tantalum disilicide (Cmcm) by GGA-PBEsol → density of states within about 0.2 eV of the Fermi level 0.422 states/eV per atom, shear modulus (Hill average) 69.25 GPa, Young's modulus (Hill average) 183.0 GPa, Poisson's ratio (Hill average) 0.322, longitudinal speed of sound in a polycrystal 5.437 km/s, transverse speed of sound in a polycrystal 2.788 km/s [measured: TaSi2 (P6422): shear modulus 151 GPa (295 K, resonant ultrasound spectroscopy), Young's modulus 359 GPa (295 K, resonant ultrasound spectroscopy), Poisson's ratio 0.19 (295 K, resonant ultrasound spectroscopy)]